Computed values

Ga3AlP4 [Amm2] (at 1.5 GPa) was studied in GW (G0W0@PBE), where its computed smallest direct gap equals 2.131 eV.
rock-salt silver chloride [Fm-3m, cubic] (biaxially strained by +1% in the (001) plane) was studied in LDA, where its computed smallest direct gap equals 3.112 eV. In experiments on unstrained AgCl (Fm-3m), the smallest direct gap is 5.15 eV.
Within GW (G0W0@PBE), tetragonal NaBiZr₂O₆ [P4mm, tetragonal] (in the unit cell of NaBiTi₂O₆) is found to have a computed smallest direct gap of 4.010 eV.
Within mBJ, orthorhombic InGaAlSb₃ [Imm2, orthorhombic] (-0.5% axial strain in the [001] direction) is found to have a computed smallest direct gap of 0.941 eV.
Within r²SCAN, tetragonal Cd₂HgTe₃ [I-4m2, tetragonal] is found to have a computed smallest direct gap of 0.533 eV.
Within PBE, MgV2O6 [C2/m] is found to have a computed smallest direct gap of 2.645 eV.
Within PBEsol, tetragonal SrTi₂GeO₆ [P4/mmm, tetragonal] is found to have a computed smallest direct gap of 2.149 eV.
Within GW (G0W0@PBE), Al3PAs2 [Cmc21] (+3% uniaxial strain along [010]) is found to have a computed smallest direct gap of 2.456 eV.
rock-salt SrTe [Fm-3m] (-1.6% biaxial strain in the (001) plane) was studied in PBE, where its computed smallest direct gap equals 2.724 eV. Experimentally, unstrained SrTe (Fm-3m) has a smallest direct gap of 3.6 eV (optical spectroscopy).
hexagonal Sr₃SSe₂ [P-6m2, hexagonal] was studied in LDA, where its computed smallest direct gap equals 2.382 eV.
tetragonal Pb₃Ti₂SnO₉ [P4/mmm, tetragonal] (pressurized to 6 GPa) was studied in PBEsol, where its computed smallest direct gap equals 1.686 eV.
layered perovskite strontium orthotitanate (pressurized to 8 GPa) was studied in HSE06, where its computed smallest direct gap equals 3.660 eV.
rhombohedral AgCu₃OS [R3m, rhombohedral] was studied in HSE06, where its computed smallest direct gap equals 2.173 eV.
Within PBEsol, a sheet of WMoSSe3 is found to have a computed smallest direct gap of 1.558 eV.
YSc2InN4 [I4/mmm] was studied in HSEsol, where its computed smallest direct gap equals 1.707 eV.
Within HSE06@PBE, tetragonal ordered Ge₀.₂₅Si₀.₇₅O₂ [P-4, tetragonal] (biaxially strained by +0.5% in the (001) plane) is found to have a computed smallest direct gap of 7.184 eV.